At the PBE+D3(BJ) level, Ga1 Nb1 Se4 (P2/m) (+1.6% biaxial strain in the (100) plane) shows a volume of 22 Å³/atom.
At the SevenNet-l3i5 (machine-learned potential) level, La1 Ru3 Si2 (P6/mmm) shows a volume of 17 Å³/atom. As measured, La1 Ru3 Si2 (P63/m) has a volume of 16.55 Å³/atom (diffraction).
According to rev-vdW-DF2, O6 Pb3 S1 (Cmcm) has a lattice constant a of 10.33 Å, a lattice constant b of 11.79 Å, a lattice constant c of 5.943 Å, a density of 6.877 g/cm³ and a mean distance to the nearest neighbour of 1.893 Å. In the lab, O6 Pb3 S1 (β, monoclinic, P21/m) shows a density of 7.6 g/cm³.
At the SevenNet-l3i5 (machine-learned potential) level, Co1 Ni2 Pt1 Si4 (Pm) (-1% biaxial strain in the (001) plane) shows an energy relative to the unstrained cell of 1.562 meV/atom and a mean in-plane stress, positive in tension of -1.991 GPa.
According to PET-OMat-S (machine-learned potential), Ni1 Si4 Ti1 Zr2 (Pm) has a bulk modulus of 138 GPa.
At the DFT (PBE) level, Hf1 O10 Zr4 (I4/m) (+0.5% biaxial strain in the (100) plane) shows a computed band gap of 3.3 eV.
At the DFT-LDA level, demicheleite-(I) (bismuth sulfoiodide) (Pnma) (-1.5% uniaxial strain along [100]) shows a volume of 28 Å³/atom. As measured, unstrained BiSI (Pnma) has a volume of 29.62 Å³/atom (diffraction).
According to PET-OMat-S (machine-learned potential), Ge2 Pd1 Sr1 Zn1 (I-4m2) has an energy of formation of -0.6 eV/atom.
According to DFT-LDA, 2H-tungsten diselenide (-2% biaxial strain in the (0001) plane) has a volume of 19 Å³/atom. When unstrained WSe2 (P63/mmc) is measured, the volume is 20.15 Å³/atom (diffraction).
According to r2SCAN meta-GGA, Mn2 O9 Sc1 Sr4 (Fmm2) has a net moment of 0.4 μB/atom.
According to DFT (PBE), KLaHfTiO6 (Pmm2) (+2.4% biaxial strain in the (100) plane) has a computed band gap of 2.5 eV.
At the LAK level, LuCo3B2 (P6/mmm) (on the lattice of ScCo3B2) shows a density of states within about 0.2 eV of the Fermi level of 0.337 states/eV per atom, a spin polarisation near the Fermi level of -28.72 % and a largest spin moment on one atom of 0.493 μB.
At the PBE+D3(BJ) level, Mo1 S4 V1 (P-3m1) shows a density of states within about 0.4 eV of the Fermi level of 0.277 states/eV per atom, a spin polarisation near the Fermi level of -18.00 % and a largest spin moment on one atom of 0.625 μB.
At the HSE06 hybrid DFT level, S2 Se1 Sn2 Te1 (P3m1) shows a computed band gap of 0.0 eV.
At the PET-OMAD-S (machine-learned potential) level, sphalerite (zinc sulfide) (+0.8% uniaxial strain along [001]) shows an energy relative to the unstrained cell of 0.239 meV/atom and a uniaxial stress, positive in tension of 0.477 GPa.
According to DFT (PBEsol), Mo3 W1 (Cmmm) (-4.5% uniaxial strain along [010]) (remark: doubtful) has an energy relative to the unstrained cell of 32.08 meV/atom.